First-principles data

Calculations on Hᵢ× in Li1 O9 Ru2 Sr3 (space group P3̄, trigonal) (calculated in a cell of 45 atoms) with DFT (PBEsol) yield an electronic density of states near the Fermi level (within about 0.4 eV) of 0.545 states/eV per atom. Calculations on Cd5 Mg1 Te6 (space group P2, monoclinic) with hybrid DFT (HSE06) yield a theoretical widest gap in the density of states around EF of 1.763 eV and a theoretical HOMO-LUMO gap of 1.763 eV. With SevenNet-l3i5 (machine-learned potential), we obtain for Ti4Fe5Al (space group P4/mmm) a V/N of 12.6 Å³/atom. With hybrid DFT (HSE06), we obtain for V(La)× (next to 4 Cl and 2 In) in Cl5 In1 La4 (space group C2/m, monoclinic) (calculated in a cell of 30 atoms) an electronic density of states near the Fermi level (within about 0.4 eV) of 0.305 states/eV per atom. With DFT (r2SCAN), we obtain for the (110) surface of Hf2MoPd (space group P4/mmm) (7.0 Å film) a work function Φ of 4.24 eV. Calculations on Cd(Hg) in F6 Hg1 Ni1 (space group R3̄, rhombohedral) (1 out of 4) with WC (remark: doubtful: it includes the strain energy of another functional's geometry) yield a substitutional energy of -2.07 eV. With hybrid DFT (HSE06), we obtain for the (010) surface plane of Li₃TaO₄ (lithium orthotantalate) (space group C2/m, monoclinic) (6.1 Å thick film) a theoretical E_gap of 6.09 eV. Measurements on bulk Li3TaO4 (alloy, Fm-3m) find a band gap of 4.65 eV. With mBEEF, we obtain for Si(N) (site 1 of 7) in Al1 Ga6 N7 (space group R3m, rhombohedral) (4.76% Si doping) (remark: doubtful: the moment doesn't fit the electron count, so bands are partly filled on this k-mesh) a M_tot per cell of 0.750 μB and a max. atomic spin moment ms of 0.147 μB.